Experimentally, InAs (wurtzite, P63mc) has a band gap of 0.44 eV (nanostructure, 300 K, polarized photocurrent spectroscopy). When WZ indium monoarsenide is calculated with HSE06, the calculated widest band gap in the vicinity of the Fermi level is 0.554 eV and the calculated HOMO-LUMO energy gap ΔEHL is 0.554 eV.
We ran optB88-vdW on Nb on the W site (Nb_W) in ordered W0.5Mo0.5N [Pmm2] (1 in 8) and found that its density of electronic states g(E) within roughly 0.4 eV on either side of the Fermi level is 0.530 states/eV per atom.
We ran RPBE on a (001)-oriented dititanium nitride surface [I4_1/amd] (4.4 Å film) (remark: doubtful: it includes the strain energy of another functional's geometry) and found that its surface energy γ is 1.42 J m⁻².
When L10 NiCu is calculated with PBEsol, the ⟨vF⟩ is 2.954 10⁵ m/s.
We ran PBEsol on Al on the Si site (Al_Si) (site 1 of 2) in Hf1 O8 Si2 Zr1 [I-4m2] (1 in 6) and found that its a is 6.597 Å, its c-axis length is 6.028 Å, its avg. dopant–NN distance (4 neighbors) is 1.732 Å and its change in cell volume per atom is 1.146 %.
We ran PBE on a (0001)-oriented N2 Zr3 surface [R-3c] (7.9 Å film) and found that its average nearest-neighbor distance ⟨dNN⟩ is 2.154 Å, its slab thickness between the outermost nuclei is 6.907 Å and its min. internuclear distance is 2.055 Å.
We ran PBEsol on C2 Si1 Ta1 [P6_3mc] and found that its a is 3.191 Å and its c-axis length is 11.04 Å.
In the lab, CuInSe2 (I-42d) shows a shear modulus of 21.81 GPa (polycrystal, 295 K, from pulse-echo speeds of sound). In the lab, CuInSe2 (chalcopyrite, I-42d) shows a Young's modulus of 68.8 GPa (ultrasound). We ran PBEsol on CuInSe2 [P-4m2] (remark: doubtful) and found that its VRH shear modulus G is 21.39 GPa, its isotropic Young's modulus in the Voigt–Reuss–Hill (VRH) scheme is 57.71 GPa, its elastic constant C11 is 99.57 GPa, its elastic constant C12 is 37.40 GPa, its elastic constant C13 is 54.44 GPa and its elastic constant C33 is 80.75 GPa.